First-principles data

Ta2O5 (space group Cmmm), +3.6% shear strain between [100] and [010] | r2SCAN | theoretical band gap 2.75 eV; vs experimental value: unstrained Ta2O5 (phase not stated): band gap 3.9 eV
TaRuAs (space group F-43m), biaxial ε∥ = -1.5%, (111) plane | B3PW91 | theoretical band gap 1.71 eV
ordered Sn0.25Ge0.75S (space group Pm), in the unit cell of SnGe3Se4 | evGW0@PBEsol | theoretical smallest direct gap 2.122 eV; vs experimental value: Sn0.25Ge0.75S (Pnma): smallest direct gap 1.43 eV (nanostructure, diffuse reflectance)
Hf4RhIn (space group P4/mmm) | PBEsol+DMFT | largest lasting moment of a d shell in the paramagnet 0.068 μB | largest instantaneous moment of a d shell 1.224 μB | mass enhancement of the quasiparticles 1.019
ZrSe2 (space group C2/m), in the unit cell of ZrS2 | LDA | density of states within about 0.2 eV of the Fermi level 0.160 states/eV per atom
TiRh3 (space group Pm-3m), +1.5% uniaxial strain along [001] | PBEsol | volume 13.8 Å³ per atom; vs experimental value: unstrained TiRh3 (Pm-3m): volume 13.96 Å³/atom (diffraction)
CaMgAgGa (space group F-43m) | r2SCAN | volume 21.2 Å³ per atom
YScCuAg (space group F-43m) | PET-OMat-S (machine-learned potential) | shear modulus (Hill average) 20.78 GPa | Young's modulus (Hill average) 56.88 GPa | elastic constant C11 94.10 GPa | elastic constant C12 61.28 GPa | elastic constant C44 24.33 GPa | Poisson's ratio (Hill average) 0.369